{"formula": "orthorhombic LaZn", "sg": "Cmcm, orthorhombic", "xc": "r2SCAN meta-GGA", "formation energy from the elements [eV/atom]": -0.3, "measured": "LaZn (Pm-3m): formation enthalpy = -59.99 kJ/mol, or -0.3109 eV/atom (powder, 298 K, solution calorimetry in liquid tin)"}